Experimentally, Nb3Sb (Pm-3n) has a highest zone-centre phonon of 264.6 cm⁻¹ (single crystal, 33 K, Raman scattering). With r2SCAN, we obtain for Nb3Sb in Pm-3n (remark: without LO-TO splitting) a highest phonon wavenumber at q = 0 (without LO–TO splitting) of 243 1/cm.
In experiments on unstrained KNbO3 (Amm2), the electronic permittivity is 4.5 (single crystal, at 1060 nm, square of refractive index at 1.06 um) and the refractive index is 2.33 (at 633 nm). Calculations on rhombohedral KNbO3 (+1.5% [11-20]/[1-100] shear strain) with r2SCAN yield a lowest Γ-point phonon frequency excluding acoustic modes (imaginary reported as negative) of 179.7 1/cm, an average high-frequency dielectric constant of 4.878 and a direction-averaged n(0) of 2.209.